Simulation summary

PBE+D3(BJ) gives ZrSnS3Se [P3m1] a mean atomic volume of 22.7 Å³/atom. r²SCAN gives HfSi$_{4}$TiZr$_{2}$ [Pmm2, no. 25] (pressure: 6 GPa) a cell parameter a of 3.739 Å, a length of lattice vector b of 7.503 Å, a lattice parameter c of 4.689 Å, a theoretical density of 6.578 g cm⁻³, an average nearest-neighbor distance of 2.643 Å and a shortest Hf nearest-neighbour distance of 2.733 Å. HSE gives Au2S [Pn-3m] (at 1.5 GPa) a calculated energy band gap of 2.84 eV. GGA-PBE gives FeNiPdPt [Pmmm, no. 47] a net magnetic moment μ of 1.17 μB per atom. rVV10 gives Cu2CdSnO4 [P4mm] a mean atomic volume of 14.6 Å³/atom. SevenNet-l3i5+D3(BJ) (machine-learned potential) gives In3GaO6 [R3] a mean atomic volume of 12.2 Å³/atom. GGA-PBEsol gives Co$_{6}$MoW [P-6m2, no. 187] ((0001) biaxial strain, ε = +1%) a net magnetic moment μ of 0.19 μB per atom. SevenNet-l3i5 (machine-learned potential) gives CdS$_{2}$Sn [R-3m, no. 166] a mean atomic volume of 22.9 Å³/atom. rev-vdW-DF2 predicts that GeMgO$_{2}$ [P4mm, no. 99] has a ΔE$_{f}$ of -1.84 eV atom⁻¹. GGA-PBEsol gives C$_{4}$Ta$_{2}$TiV [Pmmm, no. 47] ((010) biaxial strain, ε = -1.6%) a mean atomic volume of 10.0 Å³/atom. PW91 gives BMnO$_{3}$ [R-3c, no. 167] a DOS within ~0.2 eV of E$_{F}$ of 0.253 states/eV per atom, a degree of spin polarisation around E$_{F}$ of 100 % and a max. atomic spin moment m$_{s}$ of 3.714 Bohr magnetons. GW (G₀W₀@PBEsol) predicts that GeSi5 [Imm2] (+3.6% shear strain between [100] and [001]) has a calculated energy band gap of 0.81 eV. PET-OMAD-S+D3(BJ) (machine-learned potential) gives Bi2Sb2Se3Te3 [Pm] a mean atomic volume of 28.0 Å³/atom. rSCAN predicts that AlAs$_{3}$Ga$_{2}$ [P3m1, no. 156] ((0001) biaxial strain, ε = -1.5%) has a m$_{e}$* of 0.08 m0. rSCAN gives AlO$_{3}$Y [P3m1, no. 156] (pressure: 2 GPa) a calculated energy band gap of 3.71 eV. Stillinger-Weber (force field) predicts that CdHgSe2 [Pmn21] has a mean atomic volume of 27.9 Å³/atom. LDA predicts that MoNb$_{2}$W$_{2}$ [I4/mmm, no. 139] has a cell parameter a of 3.169 Å, a lattice parameter c of 15.93 Å, a theoretical density of 13.48 g cm⁻³, an average nearest-neighbor distance of 2.726 Å, a shortest Mo nearest-neighbour distance of 2.740 Å and a maximum first-shell bond length around molybdenum of 2.740 Å. LDA predicts that VZrC2 [P4/mmm] (on the lattice of HfZrC2) has a DOS within ~0.2 eV of E$_{F}$ of 0.612 states/eV per atom, a mean carrier speed at the Fermi energy of 3.333 10⁵ m/s and a max. atomic spin moment m$_{s}$ of 0.000 Bohr magnetons. GGA-PBE predicts that CaMnO$_{2}$ [C2/m, no. 12] ((001) biaxial strain, ε = -1.6%) has a maximum first-shell bond length around manganese of 2.270 Å and a strain component in the direction normal to (001) of 1.114 %. GGA-PBEsol predicts that InGa5NSb5 [Pmm2] has a DOS within ~0.4 eV of E$_{F}$ of 0.168 states/eV per atom. GGA-PBEsol gives NiSbYb [F-43m, no. 216] (+2.4% equibiaxial strain in (001), other strain components zero) a DOS within ~0.2 eV of E$_{F}$ of 1.015 states/eV per atom, a mean carrier speed at the Fermi energy of 3.067 10⁵ m/s, an energy relative to the unstrained structure of 13.98 meV atom⁻¹ and a direction-averaged in-plane stress σ$_{ip}$ (positive for tension) of 4.346 GPa. GGA-PBE predicts that Co$_{6}$MnO$_{8}$ [R-3m, no. 166] (remark: doubtful) has a net magnetic moment μ of 0.19 μB per atom. GGA-PBE predicts that Se$_{5}$TaV [I4mm, no. 107] has a mean atomic volume of 37.9 Å³/atom. GGA-PBE predicts that Ga2Al2As3Bi [Pm] (-1.5% biaxial strain in the (001) plane) has a cell parameter a of 7.144 Å, a length of lattice vector b of 4.125 Å, a lattice parameter c of 7.311 Å, a theoretical density of 5.116 g cm⁻³, an average nearest-neighbor distance of 2.505 Å and a shortest Ga nearest-neighbour distance of 2.510 Å. GGA-PBEsol predicts that epsilon-NTa [P-62m, no. 189] ((0001) biaxial strain, ε = +1.5%) has a strain component in the direction normal to (0001) of -0.674 %. WC predicts that orthorhombic tridymite (O$_{2}$Si) [C222$_{1}$, no. 20] ([100] axis strained uniaxially by +0.75%) has a mean atomic volume of 14.1 Å³/atom. When unstrained O2Si (C2221) is measured, the volume is 15.08 Å³/atom (diffraction). GGA-PBE predicts that NbW [Cmmm, no. 65] (in the WMo lattice) has an average nearest-neighbor distance of 2.746 Å and a Nb-site bond length averaged over the 8 nearest neighbours of 2.746 Å. r²SCAN gives GaMgN$_{4}$ScSn [Pm, no. 6] a hole effective mass (harmonic mean over directions) of 0.753 m0, an isotropic shear modulus μ (Hill approximation) of 62.51 GPa and a Hill-averaged Young's modulus of 164.2 GPa. GGA-PBEsol gives Bi$_{2}$FeO$_{6}$Sc [C2/m, no. 12] (in the RuBi$_{2}$FeO$_{6}$ lattice) a degree of spin polarisation around E$_{F}$ of -72.09 % and a max. atomic spin moment m$_{s}$ of 2.042 Bohr magnetons. HSE06@PBE predicts that Se$_{8}$SiSn$_{3}$ [P-3m1, no. 164] (remark: doubtful: the step to a band edge, which was taken from another method's bands, may not hold here) has a calculated energy band gap of 0.84 eV. HSE06@PBE predicts that MgO$_{6}$Sn$_{5}$ [P4mm, no. 99] (+2.4% equibiaxial strain in (001), other strain components zero) has a calculated energy band gap of 1.46 eV. LDA gives MgZnO2 [P3m1] (+1% biaxial strain in the (0001) plane) a mean atomic volume of 11.7 Å³/atom.